Computed values

Calculations on TiPd3 in Pmmn with revTPSS (remark: doubtful: it includes the strain energy of another functional's geometry) yield a formation energy from the elements of -0.6 eV/atom. In the lab, TiPd3 (P63/mmc) shows a formation enthalpy of -260 kJ/mol (powder, direct synthesis calorimetry). Calculations on Pd2Te3 in R-3m with GGA-PBEsol yield a density of 8.580 g/cm³, an average nearest-neighbor distance of 2.658 Å, a lattice constant a of 4.031 Å, a c of 49.16 Å and a mean distance d_avg of the 6 nearest atoms from the Pd site of 2.669 Å. With DFT-LDA, we obtain for CO2 in Cmce (at 2 GPa) a volume of 11 Å³/atom. In the lab, CO2 (Pa-3) at ambient pressure shows a volume of 14.82 Å³/atom (150 K, diffraction). With r²SCAN, we obtain for Sc3CrN4 in P2/c a lattice constant a of 5.396 Å, a unit-cell parameter b of 6.250 Å, a c of 5.412 Å, a density of 4.686 g/cm³, an average nearest-neighbor distance of 2.179 Å and a β angle of the conventional unit cell of 109.4 deg.